Simulation summary

| crystal | space group | system | functional | remark | result | experimental value |
|---|---|---|---|---|---|---|
| CaZnSi | P4/nmm | - | PET-OMAD-S (machine-learned potential) | - | volume 20 Å³ per atom | - |
| Cs2NaLuBr6 | Fm-3m | on the lattice of Cs2NaLuCl6 | HSE06 | - | calculated band gap 5.7 eV | - |
| GePb3C3Sn | Pmm2 | - | r2SCAN+rVV10 | - | calculated band gap 0.0 eV | - |
| LuIn4GaN6 | C2/m | - | r2SCAN | - | hole mass (harmonic mean over directions) 0.402 m_e | - |
| Ba2FeO2F2 | I4/mmm | on the lattice of Sr2FeO2F2 | r2SCAN | - | lowest optical phonon at the zone centre (negative if imaginary) 104.0 cm⁻¹ | - |
| Sc2Ir3Zn | P-3m1 | - | PBEsol | - | volume 15 Å³ per atom | - |
| Zn2InNO2 | Cmc21 | on the lattice of Zn2GaNO2 | HSE06 | - | calculated smallest direct gap 1.875 eV | - |
| ordered SnSSe0.5Te0.5 | P3m1 | - | HSE06 | - | density of states within about 0.2 eV of the Fermi level 0.140 states/eV per atom | - |
| In2Al2N3Sb | C2 | - | PET-OMAD-S (machine-learned potential) | - | lowest optical phonon at the zone centre (negative if imaginary) 99.06 cm⁻¹ | - |
| MnFePtAl | F-43m | - | PBEsol | - | volume 13 Å³ per atom | - |
| SrInFeF6 | P3m1 | on the lattice of BaInFeF6 | PBEsol | - | lowest optical phonon at the zone centre (negative if imaginary) -105.1 cm⁻¹ | - |
| TaIrRhNi | Pmmm | - | PBEsol | - | formation energy -0.5 eV per atom | - |
| L12 TiRh3 | - | -3% uniaxial strain along [111] | HSE06 | - | density of states within about 0.2 eV of the Fermi level 0.587 states/eV per atom; mean Fermi velocity 5.680 10⁵ m/s; energy relative to the unstrained cell 18.73 meV/atom; uniaxial stress, positive in tension -14.83 GPa | - |
| L12 TiAl3 | - | +1.5% shear strain between [110] and [001] | HSEsol | without LO-TO splitting | highest zone-center phonon frequency 365 cm⁻¹ | - |
| ScBiO3 | Cc | - | r2SCAN | - | volume 14 Å³ per atom | ScBiO3 (C2): volume = 13.73 Å³/atom (diffraction) |
| YZrInGa | P4mm | on the lattice of ScZrInGa | HSE06 | - | calculated band gap 0.0 eV | - |
| Hf2TiS2Se4 | P3m1 | -1.5% biaxial strain in the (0001) plane | r2SCAN+D3(BJ) | - | strain normal to the (0001) plane 0.685 % | - |
| C16 NiZr2 | I4/mcm | - | SevenNet-l3i5 (machine-learned potential) | - | volume 19 Å³ per atom | volume = 18.47 Å³/atom (diffraction) |
| Rb2TaSI5 | I4mm | - | OFR2 | doubtful | mean electron effective mass 0.83 electron masses | - |
| BaCa4O5 | C2/m | - | PBEsol | - | volume 15 Å³ per atom | - |
| Li2BaMg2Ga2 | R-3m | - | SOGGA | - | volume 23 Å³ per atom | - |
| NaSr2SbO | P4/mmm | - | LDA | - | mean electron effective mass 0.13 electron masses | - |
| Mg3Hg2Te5 | R3m | - | HSE06 | - | calculated band gap 1.2 eV | - |
| AgCuIn2S2Te2 | C2 | - | LDA | - | calculated band gap 0.0 eV | - |
| L21 MnPd2In | - | -0.75% biaxial strain in the (001) plane | r2SCAN | - | net magnetic moment 1.1 μB per atom | - |
| Hf2Zr2As | P-3m1 | - | PBEsol | - | formation energy -0.3 eV per atom | - |
| chalcopyrite CdGeP2 | I-42d | +1% biaxial strain in the (001) plane | PBE0 | - | lowest optical phonon at the zone centre (negative if imaginary) 67.94 cm⁻¹ | - |
| Pb3GeO6 | R-3 | - | TPSS | - | calculated smallest direct gap 1.262 eV | - |
| HfNi2Ga | Fm-3m | on the lattice of TiNi2Ga | r2SCAN | - | net magnetic moment 0.0 μB per atom | - |
| Cs2Ag2TiSe4 | C222 | - | PBEsol | - | bulk modulus 25 GPa | - |
| ordered Sn0.25Si0.75O2 | P-4 | - | AM05 | - | calculated band gap 4.0 eV | - |
| AgInI4 | I-4 | at 3 GPa | r2SCAN | - | lowest optical phonon at the zone centre (negative if imaginary) 37.20 cm⁻¹ | - |